Simulation summary

| formula | symmetry | case | functional | result | observed |
|---|---|---|---|---|---|
| orthorhombic Hf3Zr5N2 | Ibam | neutral N vacancy, N-rich regime | r²SCAN | defect formation energy 3.82 eV | - |
| ScGaO3 | Pnma | - | HSE06 | calculated least direct gap 5.40 eV | - |
| hexagonal Sr7H12F2 | P-6 | - | r²SCAN | density 3.57 g/cm³; energy above competing phases 60 meV/atom; cohesive energy 3.13 eV/atom | - |
| rhombohedral CsScHf3N5 | R3m | spin polarization neglected | r²SCAN+rVV10 | energy of formation -1.79 eV/atom | - |
| orthorhombic ZrAl2Ge | Pmma | - | r²SCAN | volume 17.7 Å³/atom | - |
| rhombohedral GeSe (germanium selenide) | R3m | - | HSE06+D3 | volume 23.9 Å³/atom | GeSe (Pnma): volume = 22.91 Å³/atom (diffraction) |
| tetragonal MgNiO2 | I41/amd | - | HSE06 | largest atomic moment 1.68 μB; magnetisation 0.00 T; lead of parallel spins over the best other order -84 meV per magnetic atom | - |
| tetragonal Rh2In3 | I4/mmm | - | r²SCAN+rVV10 | net moment 0.00 μB/atom | - |
| orthorhombic Pb2Ti3O8 | Pbam | - | r²SCAN | density 4.81 g/cm³; energy above competing phases 63 meV/atom; cohesive energy 5.93 eV/atom | - |
| K2Sn2O3 | I213 | - | an optimally tuned hybrid with spin-orbit coupling | calculated band gap 2.42 eV | - |
| orthorhombic LiFeO2 (lithium iron(III) oxide) | Pnma | ion: Li, by: vacancy, directions: 1 | a search for hops corrected in HSE06 (with a learned potential, which alone relaxed some or all structures) | migration barrier for Li by vacancies along the easiest path, by HSE06 0.54 eV | - |
| Ba5LaTh25P32 | P2/m | - | r²SCAN | energy above competing phases 39 meV/atom; states at Fermi level 0.42 per eV per atom | - |
| rhombohedral NiVTcO7 | R-3 | - | r²SCAN+U+rVV10 | density 4.36 g/cm³; energy above competing phases 13 meV/atom | - |
| monoclinic Sr23ZnZr4O32 | Cm | - | PBE0 | volume 17.2 Å³/atom | - |
| triclinic BiZrO4 | P-1 | - | HSE06 | calculated least direct gap 2.51 eV; calculated band gap with spin-orbit coupling 2.51 eV; density 7.64 g/cm³; energy above competing phases 57 meV/atom | - |
| monoclinic AgAs2O6 | C2/m | - | r²SCAN | volume 11.0 Å³/atom | - |